Relaxed structures from a DFT study of As on O's site in GeO2 (P42/mnm)

They can include metastable forms and reference structures, such as a clean host or a free molecule. Learned potentials proposed many of the starting structures, and made any amorphous part.

A periodic cell (AsGe32O63, charge +7), relaxed in r2SCAN with forces of up to 0.31 eV/Å left:
96
Lattice="0 8.8233 -5.7402 8.8233 0 -5.7402 -8.8233 0 -5.7402" pbc="T T T"
O 1.111 8.091 -15.866
O -1.254 7.463 -14.385
O 1.322 5.826 -14.33
Ge 4.493 8.816 -14.291
O -3.487 8.043 -12.953
O 0.94 3.66 -12.904
O -0.865 5.267 -12.937
Ge -2.151 6.626 -12.913
Ge 2.201 6.65 -12.904
O 0.912 8.023 -12.93
O 5.452 8.068 -12.849
O 1.386 1.668 -11.481
O -1.306 3.105 -11.481
Ge -4.374 4.449 -11.481
Ge -0.008 4.505 -11.482
Ge 4.576 4.589 -11.481
O -3.084 5.841 -11.481
O 1.308 5.838 -11.482
O 5.799 5.863 -11.481
O 3.135 7.409 -11.482
O -5.663 7.505 -11.482
O -1.32 7.492 -11.481
Ge 4.324 8.777 -11.481
O 5.273 3.575 -10.095
O 0.942 3.661 -10.06
O 3.485 5.172 -10.094
Ge -2.151 6.625 -10.05
Ge 2.201 6.649 -10.06
O 5.451 8.068 -10.113
O -0.882 0.945 -9.996
Ge -2.198 2.409 -9.966
O -3.523 3.63 -10.038
O -5.238 5.247 -10.029
O -0.865 5.266 -10.026
Ge -6.553 6.483 -9.971
Ge 6.687 6.55 -10.006
O -3.487 8.044 -10.01
O 0.912 8.022 -10.033
Ge 2.107 2.312 -9.842
Ge 4.492 8.816 -8.671
Ge 0.003 0.021 -8.594
O -3.11 1.449 -8.582
O 1.307 1.383 -8.557
O 5.714 1.449 -8.64
O -5.671 3.025 -8.642
O 3.152 3.026 -8.58
O -1.284 3.12 -8.571
Ge -4.379 4.434 -8.573
Ge 4.445 4.434 -8.65
Ge -8.794 4.464 -8.634
Ge 0.03 4.464 -8.589
O -3.073 5.812 -8.606
O 1.322 5.825 -8.633
O 5.75 5.812 -8.617
O -5.645 7.434 -8.587
O 3.178 7.434 -8.636
O -1.254 7.463 -8.578
Ge -6.717 2.312 -7.381
Ge 6.626 2.409 -7.257
Ge 2.27 6.483 -7.252
O 3.567 0.836 -7.176
O -0.872 0.853 -7.177
Ge -2.135 2.246 -7.167
O 0.953 3.612 -7.19
O 5.3 3.63 -7.184
O 3.586 5.247 -7.194
O -0.818 5.263 -7.152
Ge -2.136 6.55 -7.217
Ge 2.237 2.224 -7.119
O -3.552 3.575 -7.127
O -5.339 5.172 -7.128
O 1.111 8.091 -7.096
O -5.469 0.841 -7.003
As -6.856 0.003 -5.741
Ge 0.018 0.021 -5.741
Ge -4.112 0.06 -5.742
Ge 7.315 0.218 -5.741
O 1.357 1.378 -5.741
O 5.872 1.355 -5.741
O -3.042 1.458 -5.741
O -1.276 3.078 -5.741
O 3.158 3.051 -5.741
Ge 0.073 4.401 -5.741
O 1.416 5.8 -5.741
O -1.195 7.351 -5.742
O -5.471 0.841 -4.479
Ge 2.237 2.224 -4.363
O 3.567 0.836 -4.307
O -0.872 0.853 -4.305
Ge -2.134 2.246 -4.314
O 0.953 3.611 -4.293
O -0.818 5.263 -4.33
Ge 0.003 0.021 -2.889
O 1.307 1.382 -2.926
O -1.284 3.121 -2.912
O -0.881 0.945 -1.487

A periodic cell (AsGe32O63, charge +6, atomic moments summing to 0.7 μB), relaxed in r2SCAN with forces of up to 0.24 eV/Å left:
96
Lattice="0 8.8233 -5.7402 8.8233 0 -5.7402 -8.8233 0 -5.7402" pbc="T T T"
O 1.099 8.052 -15.858
O -1.244 7.477 -14.391
O 1.324 5.812 -14.322
O -3.478 8.036 -12.95
O 0.895 3.657 -12.897
O -0.874 5.278 -12.936
Ge -2.142 6.643 -12.915
Ge 2.204 6.651 -12.904
O 0.929 8.04 -12.937
O 5.441 8.065 -12.854
O 1.269 1.557 -11.481
O -1.325 3.105 -11.481
Ge -4.378 4.444 -11.481
Ge -0.017 4.509 -11.482
Ge 4.546 4.557 -11.481
O -3.076 5.846 -11.481
O 1.306 5.848 -11.481
O 5.79 5.842 -11.481
O 3.132 7.418 -11.482
O -5.683 7.47 -11.482
O -1.305 7.509 -11.481
As -6.88 8.795 -11.481
Ge 4.321 8.784 -11.481
O 5.283 3.578 -10.09
O 0.896 3.658 -10.066
O 3.496 5.196 -10.086
Ge 2.204 6.652 -10.059
O 5.44 8.064 -10.108
O -0.906 0.94 -9.991
Ge -2.205 2.403 -9.966
Ge 2.198 2.392 -9.966
O -3.521 3.632 -10.042
O -5.233 5.251 -10.033
O -0.874 5.278 -10.027
Ge -6.563 6.469 -9.971
Ge 6.679 6.548 -10.006
Ge -2.142 6.643 -10.048
O -3.478 8.037 -10.013
O 0.929 8.04 -10.026
Ge 4.476 8.814 -8.657
Ge 0.044 0.051 -8.611
O -3.117 1.445 -8.578
O 1.355 1.419 -8.638
O 5.706 1.445 -8.645
O -5.663 3.05 -8.644
O -1.298 3.122 -8.573
O 3.159 3.05 -8.579
Ge -4.376 4.436 -8.575
Ge 4.448 4.436 -8.647
Ge -8.8 4.455 -8.627
Ge 0.024 4.455 -8.596
O -3.071 5.814 -8.612
O 1.324 5.812 -8.641
O 5.753 5.814 -8.611
O -5.648 7.425 -8.591
O 3.175 7.426 -8.632
O -1.244 7.477 -8.572
Ge -4.347 8.814 -8.565
Ge -6.625 2.393 -7.256
Ge 6.618 2.404 -7.257
Ge 2.26 6.469 -7.252
O 3.565 0.837 -7.182
O -0.845 0.872 -7.189
Ge -2.137 2.243 -7.169
Ge 2.231 2.225 -7.151
O 0.939 3.604 -7.194
O 5.302 3.631 -7.181
O -0.821 5.262 -7.156
O 3.59 5.251 -7.19
Ge -2.144 6.548 -7.217
O -3.54 3.579 -7.133
O -5.329 5.195 -7.136
O 1.099 8.052 -7.105
O -5.442 0.787 -6.996
Ge 0.032 0.036 -5.741
Ge -4.124 0.057 -5.741
Ge 7.31 0.214 -5.741
O 5.861 1.348 -5.741
O -3.026 1.444 -5.741
O 1.365 1.384 -5.741
O -1.28 3.077 -5.741
O 3.147 3.051 -5.741
Ge 0.067 4.394 -5.741
O 1.407 5.774 -5.741
O -1.206 7.346 -5.742
O -5.444 0.787 -4.486
O 3.565 0.837 -4.3
O -0.845 0.873 -4.294
Ge -2.137 2.243 -4.313
Ge 2.231 2.225 -4.331
O 0.939 3.604 -4.288
O -0.821 5.262 -4.327
Ge 0.044 0.051 -2.871
O -1.299 3.123 -2.91
O 1.356 1.419 -2.843
O -0.905 0.94 -1.492

A periodic cell (AsGe32O63, charge +1), relaxed in r2SCAN with forces of up to 0.56 eV/Å left:
96
Lattice="0 8.8233 -5.7402 8.8233 0 -5.7402 -8.8233 0 -5.7402" pbc="T T T"
O 0.955 8.039 -15.784
O 1.351 5.777 -14.355
O -1.3 7.428 -14.368
Ge -4.372 8.821 -14.359
Ge 0.042 8.801 -14.315
O 0.851 3.53 -12.925
O -0.85 5.253 -12.908
Ge -2.169 6.613 -12.912
Ge 2.214 6.613 -12.918
O 0.87 7.942 -12.891
O -3.495 7.954 -12.929
O 5.312 7.957 -12.916
O -1.327 3.023 -11.481
Ge 0.035 4.415 -11.481
Ge -4.442 4.48 -11.481
O 1.369 5.744 -11.482
O -3.053 5.759 -11.482
O -5.745 7.533 -11.482
O -1.32 7.463 -11.481
O 3.076 7.456 -11.482
Ge -4.324 8.819 -11.482
Ge 4.39 8.765 -11.482
O -3.589 3.576 -10.072
O 5.261 3.559 -10.052
O -0.851 5.254 -10.054
Ge -2.17 6.613 -10.051
O 0.87 7.941 -10.072
Ge 2.25 2.184 -9.968
Ge -2.258 2.34 -9.96
O 0.85 3.533 -10.036
O -5.268 5.302 -10.036
O 3.544 5.264 -10.05
Ge 6.596 6.541 -10.02
Ge -6.604 6.645 -10.038
Ge 2.214 6.612 -10.045
O -3.497 7.954 -10.034
O 5.312 7.956 -10.048
O -1.046 0.9 -9.785
O 7.455 3.143 -8.657
O -3.126 1.432 -8.582
O 5.697 1.432 -8.641
O -5.746 3.069 -8.641
O -1.368 3.143 -8.565
O 3.077 3.07 -8.58
Ge -8.8 4.428 -8.618
Ge -4.426 4.422 -8.597
Ge 0.023 4.43 -8.604
Ge 4.397 4.422 -8.625
O -3.062 5.731 -8.632
O 5.763 5.731 -8.59
O 1.353 5.775 -8.609
O -1.303 7.429 -8.597
O -5.719 7.475 -8.587
O 3.104 7.475 -8.636
Ge -4.374 8.822 -8.605
Ge 0.043 8.799 -8.646
O 1.366 1.333 -8.502
Ge -6.569 2.18 -7.252
Ge 6.566 2.34 -7.262
O -5.179 0.846 -7.193
O -0.862 0.846 -7.164
Ge -2.192 2.213 -7.159
O -3.563 3.559 -7.17
O 0.875 3.572 -7.171
O 5.235 3.575 -7.15
O -5.28 5.263 -7.173
O -0.837 5.287 -7.162
O 3.555 5.302 -7.186
Ge -2.228 6.541 -7.202
Ge 2.217 6.645 -7.186
O 0.948 8.031 -7.182
O 3.623 0.88 -7.145
Ge 2.218 2.211 -7.142
Ge 0.002 0.006 -5.741
Ge 7.783 0.313 -5.741
As -7.619 0.723 -5.738
O 5.973 1.22 -5.741
O 1.366 1.34 -5.74
O -3.036 1.354 -5.741
O -5.78 3.038 -5.741
O -1.332 3.08 -5.741
O 3.072 3.096 -5.74
Ge -4.437 4.381 -5.741
Ge 0.03 4.427 -5.741
O -3.081 5.733 -5.741
O 1.377 5.785 -5.741
O -1.391 7.418 -5.741
O -5.182 0.846 -4.291
O -0.861 0.846 -4.317
O 3.623 0.88 -4.338
Ge -2.191 2.213 -4.324
Ge 2.218 2.209 -4.339
O 0.876 3.571 -4.31
O -0.837 5.286 -4.32
O 1.368 1.332 -2.977
O -1.044 0.9 -1.697

A periodic cell (AsGe32O63, charge +4, atomic moments summing to 0.8 μB), relaxed in r2SCAN with forces of up to 0.18 eV/Å left:
96
Lattice="0 8.8233 -5.7402 8.8233 0 -5.7402 -8.8233 0 -5.7402" pbc="T T T"
O 0.942 7.942 -15.748
O -1.321 7.475 -14.369
Ge 0.022 8.822 -14.3
O 0.853 3.468 -12.899
O -0.828 5.256 -12.917
Ge -2.164 6.627 -12.904
Ge 2.211 6.607 -12.907
O -3.563 7.963 -12.908
O 0.879 7.959 -12.909
O 5.319 7.958 -12.908
O -1.35 3.059 -11.481
Ge -4.402 4.444 -11.481
Ge 0.022 4.417 -11.481
O 1.366 5.734 -11.481
O -3.029 5.763 -11.481
O 3.069 7.446 -11.481
O -1.328 7.493 -11.481
O -5.925 7.648 -11.481
Ge 4.369 8.745 -11.481
O 0.852 3.467 -10.063
O 5.246 3.537 -10.052
O -3.574 3.572 -10.062
O 3.549 5.248 -10.053
O -5.211 5.316 -10.057
Ge -2.164 6.627 -10.057
Ge 2.211 6.607 -10.055
O -3.563 7.963 -10.053
O 0.879 7.959 -10.053
O 5.319 7.958 -10.054
Ge -2.239 2.36 -9.962
O -0.828 5.256 -10.045
Ge -6.585 6.515 -9.988
Ge 6.605 6.531 -10.014
O -0.88 0.986 -9.878
Ge 2.325 2.33 -9.923
O -5.716 3.118 -8.693
O 7.454 3.143 -8.659
Ge 0.022 8.822 -8.662
O 1.405 1.342 -8.616
O -3.081 1.386 -8.594
O 5.743 1.386 -8.628
O -1.369 3.143 -8.563
Ge -4.38 4.447 -8.598
Ge 0.015 4.406 -8.603
Ge 4.443 4.447 -8.624
O -7.457 5.719 -8.584
O -3.042 5.746 -8.641
O 1.368 5.717 -8.638
O 5.781 5.747 -8.581
O -5.73 7.456 -8.595
O -1.321 7.476 -8.593
O 3.093 7.457 -8.627
Ge -4.391 8.816 -8.599
Ge 4.432 8.816 -8.623
O 3.107 3.119 -8.528
Ge -6.498 2.33 -7.299
Ge 6.585 2.36 -7.26
O -5.284 0.876 -7.17
O -0.833 0.877 -7.167
O 3.611 0.873 -7.153
Ge -2.186 2.218 -7.162
O -3.577 3.537 -7.169
O 0.873 3.542 -7.177
O 5.249 3.572 -7.159
O -5.275 5.247 -7.168
O -0.817 5.288 -7.168
O 3.613 5.316 -7.165
Ge -2.218 6.531 -7.207
Ge 2.239 6.514 -7.234
O 0.94 7.941 -7.214
Ge 2.222 2.202 -7.138
Ge 0.015 0.007 -5.741
As -7.495 0.1 -5.741
Ge -4.315 0.056 -5.741
Ge 7.652 0.282 -5.741
O 5.98 1.21 -5.741
O 1.376 1.328 -5.741
O -3.038 1.365 -5.741
O -5.813 3.01 -5.741
O -1.345 3.085 -5.741
O 3.081 3.09 -5.741
Ge -4.389 4.42 -5.741
Ge 0.02 4.398 -5.741
O -3.061 5.728 -5.741
O 1.399 5.751 -5.741
O -1.361 7.375 -5.741
O -5.284 0.876 -4.312
O -0.833 0.877 -4.314
O 3.611 0.873 -4.329
Ge -2.186 2.218 -4.32
Ge 2.222 2.202 -4.343
O 0.874 3.542 -4.304
O -0.817 5.288 -4.314
O 1.405 1.342 -2.866
Ge 0.015 4.406 -2.879
O -0.88 0.986 -1.603

A periodic cell (AsGe78O155, charge +4, atomic moments summing to 0.7 μB), relaxed in r2SCAN:
234
Lattice="0 13.235 2.8701 -13.235 0 2.8701 8.8233 4.4117 11.4803" pbc="T T T"
O -5.228 0.884 1.414
O -0.848 5.25 1.438
Ge -2.26 2.388 1.525
O -0.9 0.989 1.595
O -7.447 1.369 2.862
O -3.089 1.399 2.879
O 1.371 1.352 2.855
O -5.767 3.08 2.867
O -1.37 3.141 2.925
Ge -4.441 4.438 2.89
Ge 0.011 4.436 2.894
Ge -8.783 4.453 2.871
O -3.066 5.743 2.864
O -1.354 7.457 2.864
Ge -4.435 8.793 2.869
Ge -0.008 8.782 2.868
O -3.094 10.127 2.87
O -1.39 11.769 2.869
O -9.712 0.88 4.291
Ge -6.598 2.219 4.317
Ge -2.224 2.218 4.341
O -12.391 3.485 4.289
O -7.991 3.537 4.301
O 0.86 3.545 4.31
O -3.574 3.559 4.308
O -9.693 5.24 4.304
O -5.282 5.279 4.317
O -0.841 5.29 4.319
Ge -11.02 6.615 4.307
Ge -6.608 6.623 4.308
Ge -2.213 6.606 4.304
Ge 2.218 6.61 4.315
O -7.959 7.955 4.296
O -3.559 7.954 4.306
O 0.866 7.961 4.303
O -9.649 9.674 4.326
O -5.27 9.675 4.311
O -0.858 9.665 4.298
Ge -2.259 10.92 4.341
Ge -6.627 10.993 4.32
O -3.528 12.377 4.294
O 0.917 12.351 4.339
Ge 2.204 2.2 4.359
Ge -10.921 2.341 4.434
O -5.768 3.071 5.746
Ge -4.41 4.413 5.747
O -11.87 5.744 5.735
O -7.469 5.773 5.737
O -3.065 5.752 5.737
O 1.358 5.756 5.743
O -10.163 7.468 5.74
O -5.767 7.477 5.742
O -1.357 7.474 5.733
O 3.064 7.49 5.741
Ge -8.787 8.774 5.743
Ge -4.425 8.798 5.746
Ge -0.013 8.79 5.747
O -11.876 10.159 5.738
O -7.482 10.163 5.75
O -5.775 11.904 5.727
O -1.338 11.882 5.704
O -10.352 12.044 5.738
Ge -4.407 13.246 5.743
As -11.929 13.323 5.738
Ge -8.734 13.297 5.739
O -10.134 3.11 5.829
O -1.351 3.071 5.752
O 3.075 3.062 5.762
Ge -8.779 4.449 5.762
Ge 0.003 4.415 5.751
O -3.08 10.154 5.772
O 1.329 10.153 5.762
Ge -0.005 13.234 5.793
Ge -6.622 2.198 7.176
Ge -2.211 2.208 7.182
O -3.557 3.549 7.174
O -7.947 3.563 7.186
O 0.865 3.553 7.181
O 5.292 3.568 7.194
O -9.663 5.284 7.187
O -5.272 5.27 7.172
O -0.853 5.274 7.18
O 3.558 5.271 7.182
Ge -6.602 6.614 7.18
Ge -2.206 6.613 7.163
Ge 2.208 6.617 7.177
O -7.956 7.954 7.184
O -3.558 7.955 7.176
O 0.855 7.956 7.179
O -9.649 9.678 7.152
O -5.269 9.683 7.171
O -0.86 9.686 7.166
O 3.545 9.691 7.158
Ge -11.008 10.9 7.228
Ge -6.604 11.022 7.175
Ge -2.196 11.037 7.184
Ge 2.207 11.035 7.188
O -8.008 12.368 7.158
O -3.543 12.388 7.162
O 0.862 12.387 7.181
O -5.273 14.097 7.171
O -0.859 14.111 7.185
O -5.752 3.06 8.612
O -1.347 3.065 8.612
O 3.073 3.067 8.635
Ge -8.816 4.412 8.621
Ge -4.416 4.405 8.594
Ge 0.004 4.41 8.607
Ge 4.413 4.421 8.614
O -3.067 5.747 8.597
O -7.472 5.759 8.607
O 1.36 5.75 8.62
O 5.737 5.809 8.606
O -5.757 7.484 8.606
O -1.348 7.477 8.594
O 3.067 7.476 8.612
Ge -8.805 8.813 8.616
Ge -4.404 8.83 8.602
Ge -0.002 8.829 8.602
Ge 4.376 8.848 8.59
O -7.481 10.178 8.604
O -3.057 10.174 8.607
O 1.341 10.181 8.605
O -10.17 11.869 8.602
O -5.773 11.9 8.598
O -1.348 11.901 8.606
O 3.058 11.901 8.607
Ge -8.822 13.221 8.624
Ge -4.415 13.233 8.61
Ge -0.012 13.246 8.629
Ge 4.413 13.24 8.615
O -7.492 14.582 8.597
O -3.072 14.581 8.62
O 1.341 14.582 8.63
O 0.858 3.546 10.047
O -3.545 3.553 10.042
O -5.267 5.278 10.034
O -0.863 5.265 10.049
Ge -6.627 6.625 10.018
Ge -2.21 6.611 9.995
Ge 2.193 6.626 10.043
Ge 6.563 6.8 9.957
O -7.971 7.973 10.049
O -3.552 7.957 10.043
O 0.867 7.979 10.038
O -5.252 9.705 10.029
O -0.847 9.703 10.034
O 3.531 9.709 10.028
Ge -6.617 11.03 10.041
Ge -2.206 11.034 10.041
Ge 2.188 11.054 10.034
O -7.968 12.374 10.048
O -3.559 12.369 10.044
O 0.847 12.381 10.049
O 5.261 12.366 10.043
O -9.692 14.089 10.042
O -5.279 14.088 10.042
O 3.546 14.092 10.047
O 3.595 5.292 10.075
O 5.208 7.991 10.067
O -0.87 14.096 10.054
Ge 2.212 15.447 10.065
Ge -4.415 4.404 11.428
O -5.775 7.549 11.429
O -1.313 7.521 11.394
O 5.742 14.562 11.447
Ge 4.329 4.332 11.482
Ge -0.002 4.392 11.465
Ge 7.608 4.683 11.48
O 5.962 5.635 11.482
O -3.04 5.761 11.496
O 1.349 5.751 11.492
O 3.047 7.503 11.474
O 7.462 7.479 11.481
Ge -4.4 8.851 11.457
Ge 0.034 8.87 11.46
Ge 4.348 8.894 11.477
O -7.475 10.155 11.477
O -3.046 10.15 11.487
O 1.354 10.184 11.483
O 5.759 10.157 11.476
O -5.763 11.879 11.48
O -1.347 11.88 11.482
O 3.054 11.887 11.476
Ge -4.418 13.232 11.475
Ge -0.013 13.237 11.479
Ge 4.388 13.215 11.473
O -7.483 14.588 11.481
O -3.072 14.58 11.481
O 1.34 14.579 11.48
O -5.311 5.397 12.754
Ge -2.099 6.751 12.788
O -0.885 5.29 12.923
Ge 2.217 6.643 12.902
O -3.568 7.895 12.934
O 0.827 7.952 12.916
O 5.205 7.988 12.893
O -5.26 9.663 12.912
O -0.872 9.656 12.921
O 3.532 9.706 12.929
Ge -6.629 11.03 12.905
Ge -2.204 11.036 12.914
Ge 6.604 11.024 12.912
Ge 2.197 11.053 12.912
O -3.561 12.358 12.91
O 0.855 12.376 12.909
O 5.261 12.367 12.907
O -5.278 14.084 12.918
O -0.863 14.084 12.921
O 3.548 14.087 12.915
O 7.963 14.071 12.916
Ge 6.562 15.331 12.878
Ge -6.61 15.445 12.905
Ge -2.199 15.431 12.896
Ge 2.187 15.415 12.91
O 5.299 16.789 12.932
Ge -4.399 8.848 14.35
O -5.762 11.862 14.348
Ge -4.428 13.2 14.337
Ge 0.01 13.22 14.34
O -3.08 14.554 14.324
O -1.41 7.421 14.35
O -3.049 10.154 14.351
O 1.352 10.183 14.351
O -1.343 11.883 14.355
O 3.054 11.888 14.351
O 1.335 14.574 14.358
O -5.747 16.285 14.385
O -1.344 16.27 14.354
O 3.027 16.274 14.36
Ge -2.186 15.308 15.729
O -3.493 16.759 15.749
O -3.548 12.369 15.78
O 0.814 16.773 15.799

A periodic cell (AsGe32O63, charge +4, net moment 1 μB), relaxed in HSE06 with forces of up to 0.18 eV/Å left:
96
Lattice="0 8.8233 -5.7402 8.8233 0 -5.7402 -8.8233 0 -5.7402" pbc="T T T"
O 0.95 7.938 -15.741
O -1.327 7.47 -14.365
O 0.859 3.474 -12.902
O -0.82 5.25 -12.916
Ge -2.164 6.628 -12.903
Ge 2.21 6.606 -12.909
O -3.567 7.976 -12.906
O 0.873 7.965 -12.912
O 5.305 7.956 -12.908
O -1.35 3.056 -11.481
Ge -4.399 4.442 -11.481
Ge 0.029 4.416 -11.481
O 1.37 5.74 -11.481
O -3.026 5.769 -11.481
O 3.059 7.442 -11.481
O -1.331 7.487 -11.481
O -5.93 7.645 -11.481
Ge 4.356 8.735 -11.481
O 0.858 3.474 -10.06
O 5.244 3.544 -10.054
O -3.569 3.577 -10.061
O 3.556 5.243 -10.055
O -5.209 5.307 -10.058
Ge -2.164 6.628 -10.059
Ge 2.21 6.606 -10.053
O -3.568 7.976 -10.056
O 5.305 7.956 -10.053
Ge -2.237 2.366 -9.959
O -0.82 5.25 -10.046
Ge -6.58 6.505 -9.985
Ge 6.603 6.534 -10.012
O 0.873 7.965 -10.05
O -0.89 0.968 -9.888
Ge 2.331 2.339 -9.915
O -5.716 3.116 -8.692
O 7.455 3.135 -8.657
Ge 0.019 8.822 -8.661
Ge 0.019 -0.001 -8.561
O -3.076 1.397 -8.594
O 1.408 1.355 -8.618
O 5.748 1.397 -8.627
O -1.369 3.135 -8.565
Ge -4.377 4.448 -8.595
Ge 0.015 4.408 -8.601
Ge 4.446 4.448 -8.626
O -7.45 5.718 -8.585
O -3.039 5.749 -8.638
O 1.375 5.717 -8.636
O 5.784 5.749 -8.584
O -5.732 7.444 -8.594
O 3.091 7.444 -8.627
O -1.327 7.471 -8.597
Ge -4.392 8.817 -8.599
Ge 4.431 8.818 -8.623
O 3.107 3.117 -8.53
Ge -6.492 2.338 -7.307
Ge 6.586 2.366 -7.262
O -5.282 0.88 -7.173
O -0.828 0.871 -7.168
O 3.61 0.863 -7.152
Ge -2.185 2.217 -7.162
O -3.579 3.545 -7.168
O 0.867 3.55 -7.176
O 5.255 3.576 -7.16
O -5.268 5.243 -7.167
O -0.818 5.287 -7.167
O 3.615 5.307 -7.164
Ge -2.22 6.534 -7.21
Ge 2.244 6.505 -7.237
O 0.949 7.938 -7.221
Ge 2.22 2.204 -7.137
Ge 0.015 0.006 -5.741
As -7.496 0.072 -5.741
Ge -4.313 0.069 -5.741
Ge 7.64 0.288 -5.741
O 5.989 1.209 -5.741
O 1.38 1.336 -5.741
O -3.033 1.37 -5.741
O -5.828 2.994 -5.741
O -1.349 3.078 -5.741
O 3.079 3.084 -5.741
Ge -4.379 4.429 -5.741
Ge 0.016 4.4 -5.741
O -3.053 5.732 -5.741
O 1.407 5.753 -5.741
O -1.391 7.401 -5.741
O -5.282 0.88 -4.309
O -0.827 0.871 -4.314
O 3.61 0.863 -4.33
Ge -2.185 2.217 -4.32
Ge 2.22 2.204 -4.345
O 0.867 3.55 -4.306
O -0.818 5.287 -4.315
O 1.408 1.355 -2.863
Ge 0.014 4.408 -2.881
O -0.889 0.968 -1.594

A periodic cell (AsGe32O63, charge +7), relaxed in HSE06 with forces of up to 0.16 eV/Å left:
96
Lattice="0 8.8233 -5.7402 8.8233 0 -5.7402 -8.8233 0 -5.7402" pbc="T T T"
O 1.119 8.089 -15.881
O -1.271 7.484 -14.384
O 1.349 5.802 -14.328
Ge 4.487 8.798 -14.282
O -3.508 8.043 -12.953
O 0.921 3.636 -12.911
O -0.838 5.277 -12.932
Ge -2.145 6.617 -12.911
Ge 2.198 6.647 -12.901
O 0.883 8.003 -12.924
O 5.385 8.014 -12.87
O 1.405 1.658 -11.481
O -1.326 3.106 -11.481
Ge -4.379 4.457 -11.481
Ge 0.001 4.497 -11.482
Ge 4.601 4.607 -11.481
O -3.06 5.82 -11.481
O 1.338 5.809 -11.481
O 3.092 7.441 -11.481
O -5.651 7.5 -11.482
O -1.345 7.502 -11.481
As -6.822 8.818 -11.481
Ge 4.333 8.76 -11.481
O 0.922 3.637 -10.052
O 5.244 3.566 -10.096
O 3.525 5.202 -10.098
Ge -2.145 6.616 -10.052
Ge 2.198 6.647 -10.061
O 5.384 8.014 -10.092
O -0.842 0.967 -9.974
Ge -2.218 2.414 -9.961
O -3.554 3.607 -10.042
O -5.221 5.262 -10.026
O -0.838 5.277 -10.031
Ge -6.556 6.477 -9.97
Ge 6.682 6.567 -10.001
O -3.508 8.043 -10.01
O 0.883 8.003 -10.039
Ge 2.083 2.297 -9.821
Ge 4.439 4.436 -8.652
Ge 4.486 8.799 -8.679
Ge 0.003 0.022 -8.573
O -3.09 1.436 -8.583
O 5.733 1.436 -8.64
O -5.707 3.042 -8.638
O 3.117 3.042 -8.585
O -1.317 3.139 -8.572
Ge -4.384 4.436 -8.57
Ge -8.798 4.467 -8.639
Ge 0.025 4.467 -8.584
O -3.041 5.795 -8.613
O 1.349 5.802 -8.634
O 5.782 5.794 -8.61
O -5.679 7.442 -8.588
O 3.144 7.442 -8.635
O -1.27 7.484 -8.579
O 1.324 1.364 -8.541
Ge -6.74 2.296 -7.402
Ge 6.605 2.414 -7.262
Ge 2.268 6.477 -7.252
O -0.856 0.869 -7.17
O 3.6 0.855 -7.169
Ge -2.141 2.25 -7.168
O 0.918 3.598 -7.183
O 5.269 3.607 -7.18
O -0.797 5.297 -7.156
O 3.603 5.263 -7.197
Ge -2.141 6.567 -7.222
Ge 2.242 2.23 -7.114
O -3.579 3.566 -7.127
O -5.299 5.202 -7.125
O 1.119 8.09 -7.081
O -5.481 0.845 -6.994
Ge 0.017 0.026 -5.741
Ge -4.097 0.059 -5.742
Ge 7.46 0.28 -5.741
O 5.942 1.295 -5.741
O -3.033 1.448 -5.741
O 1.383 1.368 -5.741
O -1.313 3.099 -5.741
O 3.128 3.078 -5.741
Ge 0.058 4.409 -5.741
O -2.977 5.838 -5.741
O 1.439 5.786 -5.741
O -1.252 7.407 -5.742
O -5.483 0.845 -4.491
Ge 2.242 2.23 -4.369
O -0.856 0.869 -4.313
O 3.6 0.855 -4.313
Ge -2.141 2.249 -4.314
O 0.918 3.598 -4.299
O -0.797 5.297 -4.327
Ge 0.003 0.022 -2.91
O 1.324 1.363 -2.942
O -1.318 3.139 -2.91
O -0.842 0.967 -1.509
